At the DFT-PBEsol level, neutral Va_Ti (6-fold site) in α-Ti₃C₂Si (48 atoms/cell) shows a density of states within about 0.4 eV of the Fermi level of 0.270 states/eV per atom.

According to DFT-PBEsol, MoIr₃ (Pm-3m) has a density of states within about 0.4 eV of the Fermi level of 0.769 states/eV per atom.

According to DFT-PBE, Mn4Ru2SiGe (P-4m2) (remark: doubtful) has a density of states within about 0.4 eV of the Fermi level of 0.484 states/eV per atom and a largest spin moment on one atom of 2.649 μB.

At the DFT-PBEsol level, N_C in Si₃C (Pmn2₁) (1 of 8 replaced) shows a density of states within about 0.4 eV of the Fermi level of 0.170 states/eV per atom.

At the DFT-PBEsol level, MnNiAlSi (F-43m) shows a density of states within about 0.4 eV of the Fermi level of 0.566 states/eV per atom, a spin polarisation near the Fermi level of 15.31 % and a largest spin moment on one atom of 0.287 μB.

According to DFT-PBE, NiVTe₄ (P2₁/m) has a density of states within about 0.4 eV of the Fermi level of 0.564 states/eV per atom.

At the DFT-r2SCAN level, neutral Va_Ti (next to 6 C) in Ti₂CN (R-3m) (32 atoms/cell) shows a density of states within about 0.4 eV of the Fermi level of 0.263 states/eV per atom.

According to PBE+D3(BJ), neutral Hᵢ in TaMoSSe₃ (P3m1) (24 atoms/cell) has a density of states within about 0.4 eV of the Fermi level of 0.265 states/eV per atom.

According to DFT-PBEsol, Cl_C in HfNbCN (R3m) (1 of 7 replaced) has a density of states within about 0.4 eV of the Fermi level of 0.373 states/eV per atom.

At the revPBE level, Sn_Ta in ordered Ta₀.₅Nb₀.₅C (P3m1) (1 of 9 replaced) shows a density of states within about 0.4 eV of the Fermi level of 0.605 states/eV per atom.

At the PBE+D3(BJ) level, Br_S (site 1 of 4) in Mo₃ReS₈ (Pmm2) (doped with 12.5% bromine) shows a density of states within about 0.4 eV of the Fermi level of 0.447 states/eV per atom.

At the rev-vdW-DF2 level, neutral Va_W in NbWTe₄ (P-6m2) (24 atoms/cell) shows a density of states within about 0.4 eV of the Fermi level of 0.727 states/eV per atom.

According to r²SCAN+D3(BJ)-ATM, Si₄C₃Ge (Amm2) has a density of states within about 0.4 eV of the Fermi level of 0.098 states/eV per atom.

At the DFT-PBEsol level, neutral Tiᵢ in Ti₄HgPbC₂ (P-6m2) (32 atoms/cell) shows a density of states within about 0.4 eV of the Fermi level of 0.483 states/eV per atom.

According to r²SCAN+D4, SrCu₂O₃ (Pmmn) has a density of states within about 0.4 eV of the Fermi level of 0.291 states/eV per atom.

At the DFT-r2SCAN level, HfAlN (Pmn2₁) shows a density of states within about 0.4 eV of the Fermi level of 0.231 states/eV per atom.

At the DFT-r2SCAN level, In₂AuSb₃ (Cm) shows a density of states within about 0.4 eV of the Fermi level of 0.453 states/eV per atom.

At the DFT-PBE level, Co₃NiSi₄ (R3) shows a density of states within about 0.4 eV of the Fermi level of 0.345 states/eV per atom.

According to DFT-PBEsol, Au_Ni (site 7 of 8) in ordered Ni₂Ge₀.₂₅Si₀.₇₅ (Pm) (doped with 12.5% gold) has a density of states within about 0.4 eV of the Fermi level of 0.448 states/eV per atom.

At the DFT (LDA) level, B substituting for P (next to 2 Mo and 4 Ta) in TaWMo2P4 (Pmm2) (6.25% B) shows a density of states within about 0.4 eV of the Fermi level of 0.371 states/eV per atom.

At the RPBE level, LaCrGe₃ (P6₃/mmc) shows a density of states within about 0.4 eV of the Fermi level of 0.418 states/eV per atom, a spin polarisation near the Fermi level of -8.79 % and a largest spin moment on one atom of 1.748 μB. As measured, it has an ordered moment of 1.22 μB (for Cr, by neutron diffraction).

At the DFT-PBE level, neutral Hᵢ in GeC (Imm2) (30 atoms/cell) shows a density of states within about 0.4 eV of the Fermi level of 0.254 states/eV per atom.

According to DFT-PBEsol, Co₃Al₂Fe (P-3m1) has a density of states within about 0.4 eV of the Fermi level of 0.466 states/eV per atom, a spin polarisation near the Fermi level of 10.07 % and a largest spin moment on one atom of 2.756 μB.

According to DFT-PBE, CoFe₂O₄ (Fd-3m) has a density of states within about 0.4 eV of the Fermi level of 0.725 states/eV per atom, a spin polarisation near the Fermi level of -92.22 % and a largest spin moment on one atom of 2.222 μB.

According to DFT-PBEsol, S_N (site 1 of 6) in ScTiN₂ (P3m1) (doped with 16.7% sulfur) has a density of states within about 0.4 eV of the Fermi level of 0.318 states/eV per atom.

At the DFT-PBE level, TiZrGeSi3 (C222) shows a density of states within about 0.4 eV of the Fermi level of 0.347 states/eV per atom.

According to DFT-PBEsol, MoSiC2 (P63mc) (remark: doubtful: the average over energy may be far from the value at the Fermi level itself, and can even change the other way) has a density of states within about 0.4 eV of the Fermi level of 0.505 states/eV per atom.

At the DFT-PBEsol level, Mg₂ZnIn (Imm2) shows a density of states within about 0.4 eV of the Fermi level of 0.356 states/eV per atom.

According to DFT-r2SCAN, neutral Hf_Nb in Hf₃Nb₂C₅ (C2/m) (30 atoms/cell) has a density of states within about 0.4 eV of the Fermi level of 0.241 states/eV per atom.

According to DFT-r2SCAN, Zr₃NbC₄ (R-3m) has a density of states within about 0.4 eV of the Fermi level of 0.229 states/eV per atom.

At the r²SCAN+rVV10 level, Ti2ZrSSe5 (P3m1) shows a density of states within about 0.4 eV of the Fermi level of 0.194 states/eV per atom.

At the DFT-r2SCAN level, Ti3WSi8 (C2) shows a density of states within about 0.4 eV of the Fermi level of 0.376 states/eV per atom.